MS0 run on Ba2Ga2AlSi (space group P-4m2, No. 115) finished: D(E) averaged from about 0.4 eV below to about 0.4 eV above E_F = 0.330 states/eV per atom
HSE06 run on Sr2CaAu (space group Amm2, No. 38) (remark: doubtful: it includes the strain energy of another functional's geometry) finished: formation enthalpy = -0.34 eV atom⁻¹
PBEsol run on Li2Ga (space group Cmcm), +2% uniaxial strain along [010], other dimensions held finished: computed VBM–CBM gap = 0.00 eV
GW (G0W0@PBEsol) run on 2H-MoTe2 (space group P63/mmc), +4.5% shear strain between [1-100] and [0001] finished: computed VBM–CBM gap = 0.95 eV [measured: unstrained MoTe2 (P63/mmc): band gap 1.0 eV (single crystal, resistivity versus temperature)]
r2SCAN+D3(BJ) run on BeS (space group P-3m1), on the lattice of BeSe (remark: without LO-TO splitting) finished: highest optical phonon frequency at Γ = 523 1/cm
HSE12s run on BaMgB2O5 (space group C2, No. 5), (100)-plane biaxial strain: -1% finished: V/N = 13.0 Å^3/atom
PBEsol run on Ti3AuRh2 (space group P4/mmm, No. 123) finished: formation enthalpy = -0.63 eV atom⁻¹
GLLB-SC run on BaMgNF (space group P4/nmm, No. 129) finished: computed VBM–CBM gap = 4.83 eV
HSE06 run on MgWRh2 (space group P4/mmm, No. 123), (100)-plane biaxial strain: +3% finished: lowest zone-centre optic mode frequency (negative when imaginary) = 117.2 1/cm
sX-LDA run on ZrSi2C3 (space group Imm2), +3% uniaxial strain along [010], other dimensions held finished: computed VBM–CBM gap = 0.80 eV
HSE06+D3 run on Mg2Al2Te4Se (space group P-3m1), +1% uniaxial strain along [1-100], other dimensions held (remark: doubtful: the run may have ended in a false, metastable or unconverged electronic or spin state) finished: total energy per atom referenced to zero strain = 0.764 meV/atom, uniaxial stress (+ tensile, − compressive) = 0.835 GPa
PBEsol run on Gd3RbK2S6 (space group C2/m, No. 12) finished: orientationally averaged effective hole mass (harmonic average) = 0.489 m_0, G_VRH = 27.70 GPa, modulus of elasticity (Hill average) = 68.93 GPa, maximum atom-resolved spin moment = 6.926 μ_B, VRH Poisson's ratio = 0.244, polycrystalline longitudinal elastic wave velocity v_l = 4.319 km/s
r2SCAN run on zinc-blende CdTe (space group F-43m) finished: V/N = 35.3 Å^3/atom [measured: volume 34.01 Å³/atom (diffraction)]
rVV10 run on KCaSb (space group P4/nmm, No. 129) (remark: without LO-TO splitting) finished: highest optical phonon frequency at Γ = 199 1/cm
vdW-DF run on BaPtZn3 (space group I4mm, No. 107) finished: computed VBM–CBM gap = 0.00 eV
optB86b-vdW run on thortveitite-type indium disilicate, uniaxially strained by -2% along [001] finished: V/N = 12.1 Å^3/atom [measured: unstrained In2Si2O7 (C2/m): volume 11.89 Å³/atom (300 K, diffraction)]
r2SCAN run on TeSe2 (space group C2, No. 5), uniaxially strained by +0.8% along [010] finished: computed direct gap E_g,dir = 1.359 eV
HISS run on CsPbBiBr6 (space group P312) finished: computed VBM–CBM gap = 4.22 eV
HSE06 run on YInCu2Te4 (space group P2/m) finished: computed direct gap E_g,dir = 0.600 eV, orientationally averaged effective hole mass (harmonic average) = 0.306 m_0
BLYP+D3(BJ) run on zinc silicon nitride (space group R3m, No. 160), (10-10)-plane biaxial strain: -1.5% finished: V/N = 10.4 Å^3/atom
HSE06 run on tantalum(V) oxide (space group Cmmm, No. 65), pressurized to 4.5 GPa finished: computed VBM–CBM gap = 3.61 eV [measured: Ta2O5 (phase not stated): band gap 4.0 eV (n-type)]
PBEsol run on aluminium sulphide (space group R-3c, No. 167), pressurized to 4 GPa finished: V/N = 16.5 Å^3/atom
r2SCAN run on YAg (space group Cmcm, No. 63) (remark: without LO-TO splitting) finished: highest optical phonon frequency at Γ = 146 1/cm
PBEsol run on ZrNH (space group F-43m, No. 216) finished: lowest zone-centre optic mode frequency (negative when imaginary) = 351.7 1/cm